First-principles data

[a hybrid's calculation of manganese's light (HSE06 ΔSCF on r2SCAN+U's structure, scaled to measurement)] CaSnO3 (space group R-3): emission energy Eem of Mn²⁺ = 2.253 eV